DFT results

At the DFT-PBE level, Ta2V3Si3 [Ibam] shows a magnetization M of 0.00 Bohr magnetons per atom.
According to DFT-PBEsol, ScYO3 [R3c] has an enthalpy of formation of -3.65 eV per atom.
According to PBE+SOC, a sheet of Sn3GeO4 has an electron affinity (EA) of 2.50 eV.
According to DFT-PBEsol, Pb5C4Ge [P3m1] (at 3 GPa) has a volume per atom of 19.9 Å³/atom.
At the DFT-PBE level, Ge3N4 [I-43d] shows a volume per atom of 11.7 Å³/atom.
At the SevenNet-0 (machine-learned potential) level, KCuH2O2 [Pm] shows a softest optical mode frequency at q = 0 (negative if unstable) of 26.26 cm⁻¹.
According to MACE-MPA-0 (machine-learned potential), NaInZr2O6 [P4/mmm] has a volume per atom of 14.4 Å³/atom.
According to DFT-PBE, ordered Mg0.875Zn0.125O [Cmmm] (-2.25% uniaxial strain along [100]) has an effective mass of electrons of 0.35 m_0.
According to PBE+U, BaTlVO4 [Pnma] has a calculated Eg sampled on the k-grid (possibly larger than the full-zone gap, set to 0 when less than 0.1 eV) of 3.60 eV.
At the DFT-PBEsol level, Ca2TiMoO6 [Fm-3m] shows a DOS near EF (about ±0.2 eV) of 0.326 states/eV per atom.
At the PBE0@PBE level, WO3 [P4/nmm] (-1.5% biaxial strain in the (100) plane, other dimensions held) shows a calculated direct band gap of 2.855 eV. In the lab, unstrained WO3 (P21/c) shows a smallest direct gap of 3.5 eV (direct optical gap, photoelectrochemical).
According to rSCAN, ordered Ti0.5Zr0.5S2 [P-3m1] has a calculated direct band gap of 0.630 eV.
According to PBE+D3(BJ), Zn2SSe [P-4m2] (+0.75% biaxial strain in the (110) plane) has a directional harmonic mean hole mass ⟨1/mh*⟩⁻¹ of 0.319 m_0, an energy relative to the unstrained structure of 0.558 meV per atom and an avg. in-plane stress (+ = tension) of 0.594 GPa.
At the r2SCAN+rVV10 level, Mg3H4O5 [P-3m1] (-1% uniaxial strain along [1-100]) shows a directional harmonic mean hole mass ⟨1/mh*⟩⁻¹ of 1.328 m_0.
According to MACE-MPA-0 (machine-learned potential), Ni4GeSi3 [R3] (remark: without LO-TO splitting) has a highest-frequency Γ mode without LO–TO splitting of 352 cm⁻¹.
At the MACE-MPA-0 (machine-learned potential) level, Ca2Zr2Ni3O8 [I4/mmm] (remark: without LO-TO splitting) shows a highest-frequency Γ mode without LO–TO splitting of 516 cm⁻¹.
At the PET-OMAD-S (machine-learned potential) level, ordered Ga0.25Al0.75P0.5As0.5 [Pm] (+0.8% uniaxial strain along [001]) shows an energy relative to the unstrained structure of 0.460 meV per atom and a uniaxial stress (tension positive) of 0.850 GPa.
According to r2SCANh, YIn2GaO6 [R3] has a calculated direct band gap of 3.554 eV.
At the rVV10 level, BiI3-type FeCl3 (remark: not the ground state) shows a length of lattice vector a of 6.112 angstrom, a lattice parameter c of 17.21 angstrom, a mass per unit volume of 2.902 g/cc, an average nearest-neighbour interatomic distance of 2.407 angstrom, a minimum first-shell coordination distance d_min of Cl of 2.407 angstrom and a distance from chlorine to the furthest atom in its first coordination sphere of 2.419 angstrom. As measured, it has a = 6.065, c = 17.42 Å (molysite) and a density of 2.898 g/cm³ (298 K).
According to SCAN, Al3NAs2 [P3m1] has a volume per atom of 18.3 Å³/atom.
According to DFT (LDA), ordered Zr0.5Hf0.5N [P4/mmm] has a DOS near EF (about ±0.2 eV) of 0.300 states/eV per atom and a mean magnitude of the group velocity on the Fermi surface of 10.44 10⁵ m/s.
According to DFT-PBE, GeZrO4 [P4/nbm] has a volume per atom of 10.6 Å³/atom. In the lab, GeZrO4 (I41/a) shows a volume of 10.41 Å³/atom (diffraction).
At the r2SCAN+rVV10 level, δ′-NbN [P6_3/mmc] (remark: doubtful: the pseudopotential, basis or grid may have caused an error) shows an enthalpy of formation of -1.13 eV per atom. When NbN (phase not stated) is measured, the formation enthalpy is -56.2 kcal/mol, or -1.22 eV/atom (298 K).
According to DFT-PBE, ordered Sn0.25Si0.25Ge0.5 [P-4m2] (+1.5% biaxial strain in the (100) plane) has a DOS near EF (about ±0.2 eV) of 0.038 states/eV per atom, an energy relative to the unstrained structure of 4.219 meV per atom and an avg. in-plane stress (+ = tension) of 1.798 GPa.
At the DFT-PBE level, Ag2CuNi [P4/mmm] (at 16 GPa) shows a calculated band gap Eg of 0.00 eV.
According to DFT-HSE06, ordered HfSiSe0.5S0.5 [P4mm] (+1.5% uniaxial strain along [001]) has a calculated band gap Eg of 0.00 eV.
At the r2SCAN+rVV10 level, andalusite (Al2SiO5) shows a directional harmonic mean hole mass ⟨1/mh*⟩⁻¹ of 3.140 m_0.
According to PET-OMat-S (machine-learned potential), VCoSi [F-43m] has an incompressibility of 190 GPa.
At the PBE0 level, 4H-PbI2 [P6_3mc] shows a calculated direct band gap of 3.521 eV. In experiments on PbI2 (P63mc), the band gap is 2.44 eV (nanostructure, 27 nm, band-edge photoluminescence peak wavelength).
According to PET-OMat-S (machine-learned potential), TiWRh2 [P4/mmm] has a softest optical mode frequency at q = 0 (negative if unstable) of 104.2 cm⁻¹.
At the DFT-r2SCAN level, Cu3Sn [P-6m2] (remark: doubtful) shows a mean magnitude of the group velocity on the Fermi surface of 8.321 10⁵ m/s.
According to PBEsol+SOC, Co [I4/mmm] has a magnetization M of 1.69 Bohr magnetons per atom. Experiment gives Co (hexagonal, P63/mmc) a saturation moment per atom of 1.715 μB (near 0 K).